First-principles data

When rhombohedral La3FeBi [R3m] (-2% biaxial strain in the (0001) plane) is calculated with r2SCAN, the volume is 28.5 Å³ per atom.
We ran PBEsol on monoclinic Y2BiSbS6 [Pm] (remark: doubtful) and found that its hole mass (harmonic mean over directions) is 0.641 m_e.
When rhombohedral HfSe2 [R-3m] (+3% biaxial strain in the (0001) plane) is calculated with HSE06+D3, the calculated smallest direct gap is 2.313 eV, the energy relative to the unstrained cell is 18.63 meV/atom and the mean in-plane stress, positive in tension is 3.693 GPa. In experiments on unstrained HfSe2 (1T, P-3m1), the smallest direct gap is 2.02 eV (reflectivity).
When TaNb3V4Al4 [Pmm2] (+1% biaxial strain in the (001) plane) is calculated with r2SCAN, the calculated band gap is 0.00 eV.
We ran SevenNet-l3i5 (machine-learned potential) on orthorhombic Zr3Ti3Mn2CoPd3 [Cmm2] and found that its volume is 16.2 Å³ per atom.
We ran SevenNet-0 (machine-learned potential) on rhombohedral Ba2PtCu [R3m] (remark: without LO-TO splitting) and found that its top optical phonon is 155 cm⁻¹.
We ran PET-OMat-S (machine-learned potential) on rhombohedral Al5P3Bi2 [R3m] and found that its bulk modulus is 56 GPa.
We ran SCAN on orthorhombic LuSi [Cmcm] and found that its volume is 19.5 Å³ per atom.
When cubic TiV4W [F-43m] is calculated with r2SCAN (remark: without LO-TO splitting), the top optical phonon is 386 cm⁻¹.
When cubic Kr [Pm-3n] is calculated with r²SCAN+D3(BJ), the calculated band gap is 7.80 eV. In the lab, Kr (Fm-3m) shows a band gap of 11.6 eV (exciton series limit in absorption and reflection).
We ran PBEsol on orthorhombic LaZnSi [Pmmm] and found that its lowest optical phonon at the zone centre (negative if imaginary) is 101.3 cm⁻¹, its electron-phonon coupling constant λ is 0.563 and its electrons' mean free path at 300 K is 3.630 nm.
When LaZr2Ir2 [I4/mmm] (at 3 GPa) is calculated with PBEsol, the lowest optical phonon at the zone centre (negative if imaginary) is 80.72 cm⁻¹.